Calculated properties

Within r2SCAN meta-GGA, Na substituting for Sr in SrCuZn3 in C2/c (1 in 6) is found to have a lattice constant a of 6.239 Å, a lattice constant b of 10.01 Å, a lattice constant c of 6.132 Å, a mean distance from the doped site to its 17 nearest neighbours of 3.312 Å and a change in volume per atom of -1.333 %. Within DFT (PBEsol), the point defect Ti_In (site 3 of 3) in orthorhombic In3N2P in #36 (substituted fraction x = 1/12) is found to have a lattice constant a of 3.685 Å, a lattice constant b of 19.63 Å, a lattice constant c of 5.947 Å, a mean distance from the doped site to its 2 nearest neighbours of 1.968 Å and a change in volume per atom of -2.267 %. Within r2SCAN meta-GGA, tetragonal InTiZr2 in #123 is found to have a lattice constant a of 4.385 Å and a lattice constant c of 4.343 Å. Within r2SCAN meta-GGA, the point defect C_N (6-fold site) in trigonal HfZnN2 in #156 (substituted fraction x = 1/18) is found to have a lattice constant a of 3.253 Å, a lattice constant c of 5.279 Å, a mean distance from the doped site to its 6 nearest neighbours of 2.206 Å and a change in volume per atom of 0.377 %. rhombohedral Cd3MgSTe3 in #160 was studied in HSE06 hybrid DFT, where its lattice constant a equals 4.502 Å, its lattice constant c equals 44.19 Å, its density equals 4.987 g/cm³, its mean distance to the nearest neighbour equals 2.714 Å and its shortest distance between two atoms equals 2.543 Å. Ge substituting for O in geikielite (MgTiO3) in R-3 (1 in 24) was studied in HSE06 hybrid DFT, where its lattice constant a equals 5.125 Å, its lattice constant c equals 14.14 Å and its change in volume per atom equals 5.806 %. Within r2SCAN meta-GGA, CoNi2Cu in R-3m is found to have a lattice constant a of 2.470 Å, a lattice constant c of 24.49 Å, a density of 9.238 g/cm³, a mean distance to the nearest neighbour of 2.462 Å and a shortest distance between two atoms of 2.459 Å. Within r2SCAN meta-GGA, cubic Mn2CrSi in #225 is found to have a lattice constant a of 5.549 Å. Within DFT (PBEsol), MgCd4S5 in I-4m2 is found to have a lattice constant a of 4.101 Å and a lattice constant c of 28.84 Å. Within r2SCAN meta-GGA, Cs5Nb2S4Br9 in Immm is found to have a lattice constant a of 7.578 Å, a lattice constant b of 11.12 Å and a lattice constant c of 16.79 Å. β-molybdenum monoboride was studied in r2SCAN meta-GGA, where its lattice constant a equals 3.146 Å, its lattice constant b equals 8.495 Å and its lattice constant c equals 3.083 Å. In experiments on it, a = 3.142, b = 8.496, c = 3.072 Å (on the paper's own axes). orthorhombic Cu3Y2Si in #69 was studied in r2SCAN meta-GGA, where its lattice constant a equals 7.292 Å, its lattice constant b equals 8.384 Å and its lattice constant c equals 14.45 Å. Within r2SCAN meta-GGA, the point defect Se_S in tetragonal Ti5S4 in #87 (substituted fraction x = 1/12) is found to have a lattice constant a of 9.409 Å, a lattice constant c of 3.375 Å, a mean distance from the doped site to its 6 nearest neighbours of 2.599 Å and a change in volume per atom of 0.870 %. tetragonal Ni2Zr2GeSb in #122 was studied in r2SCAN meta-GGA, where its lattice constant a equals 5.997 Å, its lattice constant c equals 11.95 Å, its density equals 7.640 g/cm³, its mean distance to the nearest neighbour equals 2.557 Å and its shortest distance between two atoms equals 2.538 Å. The point defect Ti_W in tetragonal WCo2Si2 in #139 (substituted fraction x = 1/5) was studied in r2SCAN meta-GGA, where its lattice constant a equals 3.532 Å, its lattice constant c equals 9.758 Å, its mean distance from the doped site to its 16 nearest neighbours equals 2.883 Å and its change in volume per atom equals 0.473 %. tetragonal Hg2CdS3 in #119 was studied in HSE06 hybrid DFT, where its lattice constant a equals 4.184 Å, its lattice constant c equals 17.69 Å, its density equals 6.539 g/cm³, its mean distance to the nearest neighbour equals 2.557 Å and its shortest distance between two atoms equals 2.549 Å.